First-principles data

1. Mg2CdZn2S5 (I-4m2): hybrid DFT (HSE06) computed band gap Eg 3.36 eV
2. KAuSe2 (P4/mbm): DFT (r2SCAN) (remark: without LO-TO splitting) highest-frequency Γ mode without LO–TO splitting 226 1/cm; vs experiment: highest zone-centre phonon = 231 cm⁻¹ (far-infrared absorption)
3. InB4N5 (Imm2), at 3 GPa: PET-OMat-S (machine-learned potential) direction-averaged lattice contribution to the thermal conductivity at room temperature 52.35 W m-1 K-1, average lattice thermal conductivity of the isotopically pure crystal at room temperature 55.60 W m-1 K-1
4. aluminium orthophosphate (P21), +2.4% biaxial strain in the (001) plane: DFT (PBEsol) cell volume per atom 16.4 Å³/atom; vs experiment: unstrained AlPO4 (P3121): volume = 12.89 Å³/atom (diffraction)
5. GaAlN2 (R-3m): PET-OMAD-S (machine-learned potential) cell volume per atom 8.8 Å³/atom
6. Y4AsS3 (I4/mmm): HSE12s electronic DOS in a window of about ±0.2 eV centered on the Fermi energy 0.345 states/eV per atom
7. LaAgSi (I41md): DFT (PBEsol) ΔHf -0.55 eV per atom
8. ZrTiNbN3 (P3m1): vdW-DF3-opt1 electronic DOS in a window of about ±0.2 eV centered on the Fermi energy 0.408 states/eV per atom
9. NaHS (I4/m), -2.4% biaxial strain in the (001) plane: DFT (PBEsol) cell volume per atom 15.8 Å³/atom
10. Li2AgBiF6 (R3): DFT (r2SCAN) static dielectric constant ε0 11.6
11. SrCd3S4 (P4/mmm): DFT (PBEsol) computed band gap Eg 0.00 eV
12. LiGeN (P63mc): PBEsol on HSE06 bands with spin–orbit coupling 300 K electron mobility averaged over x, y and z 113.2 cm²/(V s), ab-plane electron mobility μe at room temperature 125.7 cm²/(V s), electron mobility along the c axis at room temperature 88.24 cm²/(V s), isotropically averaged hole mobility (T = 300 K) 30.84 cm²/(V s), μh,ab (300 K) 24.16 cm²/(V s), hole mobility along the c axis at room temperature 44.21 cm²/(V s)
13. InZr3 (I4/mmm): DFT (r2SCAN) in-plane ρ0 × λ (⊥ c) 11.03 10⁻¹⁶ Ω m², ρ × λ parallel to the c axis 32.39 10⁻¹⁶ Ω m²
14. Sr2FeCuO6 (R-3): MACE-MPA-0 (machine-learned potential) (remark: doubtful) elastic stiffness coefficient c44 59.69 GPa, Poisson's ratio (Hill) 0.281, speed of sound (longitudinal, polycrystalline) 6.077 km/s, speed of sound (shear waves, polycrystal) 3.355 km/s, θD from the mean sound velocity 486.3 K
15. ilmenite-type ZnSiO3 (R-3): hybrid DFT (HSE06) computed band gap Eg 5.93 eV
16. Pd7Li (Fm-3m): GFN1-xTB (tight binding) lowest optical phonon frequency at Γ (imaginary shown as negative) 76.15 1/cm
17. caesium triiodide (R-3m): DFT (r2SCAN) cell volume per atom 48.7 Å³/atom; vs experiment: CsI3 (Pnma): volume = 47.45 Å³/atom (diffraction)
18. delafossite YCuO2 (R-3m), +1% biaxial strain in the (11-20) plane: DFT (r2SCAN) strain energy per atom 2.502 meV per atom, mean in-plane stress σ∥ (positive = tensile) 2.600 GPa
19. scheelite-type calcium wolframate, +3% uniaxial strain along [001]: hybrid DFT (HSE06) a-axis lattice constant 5.229 angstrom, length of lattice vector c 11.74 angstrom, density 5.955 g/cm³, mean nearest-neighbour distance 1.895 angstrom, min. O–1NN distance 1.780 angstrom, longest center-to-vertex distance in the O coordination polyhedron 1.780 angstrom; vs experiment: unstrained CaWO4 (scheelite, I41/a): a = 5.24, c = 11.35 Å (powder, XRD), density = 6 g/cm³ (specific gravity of mineral)
20. Ba2Sr2ZnAu (P-4m2): hybrid DFT (HSE06) ΔHf -0.20 eV per atom
21. KRhF6 (R-3), at 5 GPa: hybrid DFT (HSE06) maximum spin magnetic moment on a single atom 1.181 μB
22. LiCuAl2O4 (R-3m), 2 + 2 superlattice: rSCAN (remark: doubtful: it includes the strain energy of another functional's geometry) ΔHf -2.58 eV per atom
23. Ni8Sn (I4/mmm), -1.5% biaxial strain in the (001) plane: hybrid DFT (HSE06) (remark: doubtful: it relaxed to a cell whose proportions differ from the given one's by over 8%) net magnetization 0.60 μ_B/atom
24. MoPd4 (I4/m): SevenNet-l3i5 (machine-learned potential) cell volume per atom 15.2 Å³/atom